First-principles data

K3Si3N5 [P-1]
functional: HSE06 hybrid DFT
volume: 13.7 Å³/atom

strontium arsenide [P-3m1], no spin
functional: r2SCAN meta-GGA
volume: 33.6 Å³/atom

CoGaSe3 [Cmc2_1]
functional: r²SCAN+rVV10
volume: 21.2 Å³/atom

bcc aluminum
functional: r²SCAN+rVV10
volume: 16.2 Å³/atom
expt.: Al (Fm-3m): volume 16.41 Å³/atom (diffraction)

Cs3FeI4BrF [Pc]
functional: r²SCAN+U
volume: 43.1 Å³/atom

SrGaO [P2_1/m]
functional: r2SCAN meta-GGA
volume: 17.6 Å³/atom

CoNi3Si4 [Pm]
functional: r2SCAN meta-GGA
volume: 11.8 Å³/atom

Ni2FeF7 [C222_1]
functional: r²SCAN+U
volume: 11.3 Å³/atom

TiTaC2 [R-3m]
functional: r2SCAN meta-GGA
volume: 10.7 Å³/atom

Sr6CaTa4V2O21 [C2]
functional: r2SCAN meta-GGA
volume: 12.7 Å³/atom

MnAl6 [Cmcm]
functional: r2SCAN meta-GGA
volume: 15.2 Å³/atom

Hf4PtSi5 [P2_1/m]
functional: r2SCAN meta-GGA
volume: 16.8 Å³/atom

In3Ti2N5 [I4/mmm]
functional: r2SCAN meta-GGA
volume: 11.5 Å³/atom

Li2Ag2MgBeSi2S8 [P1]
functional: r²SCANh
volume: 19.8 Å³/atom

MnCr2VTe6 [R-3]
functional: r2SCAN meta-GGA
volume: 26.0 Å³/atom

ZrTiMn4 [F-43m]
functional: DFT (PBEsol)
volume: 13.1 Å³/atom

beta-boron trioxide
functional: r²SCAN+rVV10
volume: 7.4 Å³/atom
expt.: B2O3 (P3121): volume 9.05 Å³/atom (diffraction)

CaAgCoF6 [P2_12_12_1]
functional: r²SCAN+U
volume: 13.6 Å³/atom

ScIn4N5 [P3m1]
functional: r2SCAN meta-GGA
volume: 15.3 Å³/atom

Al2HfSe5 [Pnma]
functional: r²SCAN+rVV10
volume: 25.8 Å³/atom

Ba2MnAlN3 [Cmce]
functional: r2SCAN meta-GGA
volume: 17.9 Å³/atom

CaCu5-type YFe5 [P6/mmm]
functional: r2SCAN meta-GGA
volume: 14.9 Å³/atom
expt.: volume 13.90 Å³/atom (diffraction)

Hf2TiO5 [Pca2_1]
functional: r²SCAN+U
volume: 11.8 Å³/atom

KBa3Sr4Ta2V6O24 [R-3m]
functional: r2SCAN meta-GGA
volume: 12.1 Å³/atom

NiWSiO6 [P2]
functional: r²SCAN+U
volume: 11.5 Å³/atom

calcium manganite [Pnma]
functional: r²SCAN+U
volume: 10.3 Å³/atom

CrSnSeO4 [P1]
functional: r²SCAN+U+rVV10
volume: 13.6 Å³/atom

LaSmSiO5 [P2_1/c]
functional: r2SCAN meta-GGA
volume: 13.9 Å³/atom

Pd3B [P6_322]
functional: r2SCAN meta-GGA
volume: 13.3 Å³/atom
expt.: Pd3B (Pnma): volume 12.49 Å³/atom (diffraction)

SrCo2NbN3 [P21/c]
functional: r2SCAN meta-GGA
volume: 13.8 Å³/atom

Ca4SiO2 [I4/mmm]
functional: r2SCAN meta-GGA
volume: 19.8 Å³/atom

cobalt triphosphide skutterudite
functional: r2SCAN meta-GGA
volume: 14.2 Å³/atom
expt.: volume 14.33 Å³/atom (diffraction)